DFT results

We ran GW (G₀W₀@r2SCAN) on BiLiSr (space group P6̄m2, hexagonal) and found that its calculated lowest direct bandgap is 1.230 eV.
When antifluorite sodium selenide is calculated with WC, the average volume per atom is 26.3 Å^3/atom. Experiment gives it a volume of 26.31 Å³/atom (diffraction).
We ran PBEsol on La4Ga2SiGe5 (space group C2) (remark: doubtful: the cell and its end members may not have kept one structure) and found that its La₂GaSi₃–La₂GaGe₃ mixing energy (Imm2 endmembers as reference) is 1.003 meV atom⁻¹.
We ran SG4 on CdCu₂GeSSe₂Te (space group Cm, monoclinic) and found that its ΔH_f is -0.26 eV/atom.